Computed values

r2SCAN+rVV10 run on Ca3Pt2 in R-3 finished: formation energy = -0.88 eV per atom
DFT-HSE06 run on LaBi₃S₆ in No. 11 finished: calculated VBM–CBM gap = 2.00 eV
DFT-r2SCAN run on filled Re3B-type V₃PN finished: ρ = 5.99 g/cc, energy above the convex hull of competing phases = 17 meV atom⁻¹, cohesion energy = 5.49 eV per atom, N(EF) = 0.63 per eV per atom
r2SCANh run on In₃₁GaO₄₈ in No. 146 finished: volume = 12.5 Å3/atom
r2SCAN+rVV10 run on Zn₄OS₃ in No. 215 finished: volume = 17.2 Å3/atom
r2SCAN+rVV10 run on La₂ZnO₄ in No. 64, (100) face (remark: may be polar) finished: E_surf = 2.18 J/m²
DFT-r2SCAN run on DyAu₂Si₂ in No. 139 finished: volume = 18.3 Å3/atom; vs observed: volume 18.06 Å³/atom (diffraction)
DFT-r2SCAN run on Cd₁₆Be₇RhO₂₄ in No. 1, (010) face finished: E_surf = 1.00 J/m²